Simulation summary

crystal; symmetry; case; functional; remark; calculated E_gap [eV]; lab value
tetragonal Li4GaBr5; I4/m, tetragonal; -; TASK; -; 3.85; -
Sc2BiSbSe4Te2; Cm; -; evGW0@PBEsol; -; 1.33; -
rhombohedral InGaN2; R3m, rhombohedral; -1% biaxial strain in the (0001) plane; HSE06 hybrid DFT; -; 1.27; In0.5Ga0.5N (alloy, wurtzite, P63mc): band gap 1.75 eV (film, 295 K, optical absorption)
tetragonal NiTeO; P4/nmm, tetragonal; -; r2SCAN meta-GGA; doubtful: a missing or small moment may come from starting with too little spin, or none; 0.00; -
orthorhombic MoW2Co; Ama2, orthorhombic; -; DFT (PBEsol); -; 0.00; -
tetragonal zircon BiVO4; I41/amd, tetragonal; +4.5% uniaxial strain along [001], other dimensions held; HSE06 hybrid DFT; -; 3.84; -
monoclinic Rb4HIBr2; P2/m, monoclinic; -; N12-SX; -; 4.11; -
cubic ZnN; F-43m, cubic; on the lattice of CoN; HSE06 hybrid DFT; -; 0.00; -
orthorhombic TaNb3; Cmcm, orthorhombic; on the lattice of TaW3; HSE06 hybrid DFT; -; 0.00; -
LaPdCu2; R3m; -; DFT (PBEsol); -; 0.00; -
Ca2PtZn; Amm2; -; HSE06 hybrid DFT; -; 0.00; -
rhombohedral CdAl4As4S; R3m, rhombohedral; +1.5% biaxial strain in the (0001) plane, other dimensions held; r2SCAN0; -; 3.22; -
Mg2Zn3O5; I4/mmm; -; HSE06 hybrid DFT; -; 3.43; Zn0.6Mg0.4O (alloy, wurtzite, P63mc): optical gap 4.35 eV (film, 298 K, direct-gap plot, excitonic edge, barrier layer, optical transmittance)
rhombohedral AgPbSeI; R3m, rhombohedral; on the lattice of NaPbSeI; r2SCAN+SOC; -; 1.33; -
monoclinic Cs2Cd2BrCl5; Cm, monoclinic; on the lattice of Cs2Pb2BrCl5; TASK; -; 4.17; -
rhombohedral LiCa2AgF6; R3, rhombohedral; -; AM05; -; 3.20; -
tetragonal Ni2CuGa; P4/mmm, tetragonal; +6.75% shear strain between [110] and [001]; WC; -; 0.00; -
orthorhombic BaSrZn4In2Ga2; Amm2, orthorhombic; on the lattice of BaSrMg4In2Ga2; DFT (PBEsol); -; 0.00; -
monoclinic AlGaSeS; Pm, monoclinic; -; BLYP+D3(BJ); -; 1.27; -
tetragonal VPd2Pt; P4/mmm, tetragonal; -2.4% biaxial strain in the (100) plane; DFT (PBEsol); -; 0.00; -
rhombohedral PbGe3O8; R-3, rhombohedral; -; DFT (PBEsol); -; 0.51; -
Sr6SnPbNF; F-43m; on the lattice of Ca6SnPbNF; r2SCAN meta-GGA; -; 0.00; -
orthorhombic W2CuPd3; Pmm2, orthorhombic; -; HSE06 hybrid DFT; -; 0.00; -
rhombohedral BaCaIrGa; R3m, rhombohedral; -; HSE06 hybrid DFT; -; 0.00; -